Calculated properties

At the MACE-MPA-0 (machine-learned potential) level, CoTiAl (space group I4mm) (remark: without LO-TO splitting) shows a highest Γ-point phonon frequency of 295 1/cm.

According to PET-OMat-S (machine-learned potential), SrSnO₃ (space group Imma) has a mean atomic volume of 13.8 Å³/atom. Experiment gives SrSnO3 (Pnma) a volume of 13.13 Å³/atom (diffraction).

At the PBE level, ZrCo₆Ge₆ (space group P6/mmm) (+3% biaxial strain in the (0001) plane, other dimensions held) shows a mean nearest-neighbor separation of 2.477 Å, a minimum first-shell distance around Co of 2.457 Å and a largest Co–ligand distance in the first coordination shell of 2.701 Å.

At the r²SCANh level, Cs₂RbInF₆ (space group Fm-3m) (-4.5% uniaxial strain along [111]) shows a calculated bandgap energy of 7.35 eV.